How well do first-principles methods describe ZrGeO4 (I41/a)?

Highest zone-center phonon (calculated without LO-TO splitting): measured: 802 cm⁻¹ (powder, Raman spectroscopy) | calculated: r2SCAN 794 cm⁻¹; PET-OMAD-S (machine-learned potential) 760.4 cm⁻¹; rigid-ion Morse (force field) 903.8 cm⁻¹; LDA 777 cm⁻¹; PBE0 809 cm⁻¹; r2SCANh 812 cm⁻¹; PBEsol 764 cm⁻¹; HSE06 807.4 cm⁻¹; PET-MAD-S 1.6 (machine-learned potential) 785.2 cm⁻¹
Lattice constant a: measured: 4.87 Å (scheelite type); 4.866 Å; 4.871 Å (scheelite) | calculated: r2SCAN 4.873 Å; PBE+D3 4.89 Å; HSEsol 4.832 Å; PBE 4.913 Å; B3LYP 4.9 Å; LDA 4.83 Å; vdW-DF3-opt2 4.887 Å; revPBE 4.933 Å; PBEsol 4.869 Å; PBE0 4.862 Å; r2SCAN+rVV10 4.864 Å; rVV10 4.94 Å; HSE06 4.862 Å; BEEF-vdW 4.921 Å
Lattice constant c: measured: 10.55 Å (X-ray diffraction); 10.57 Å (scheelite type) | calculated: SCAN 10.59 Å; PBE0 10.55 Å; vdW-DF2 10.91 Å; BLYP 10.85 Å; HSE06 10.55 Å; PBE 10.7 Å; BEEF-vdW 10.75 Å; r2SCAN0 10.51 Å; revPBE+D3 10.61 Å; LDA 10.43 Å; LAK 10.73 Å; r2SCAN 10.59 Å; PBEsol 10.54 Å; revTPSS 10.6 Å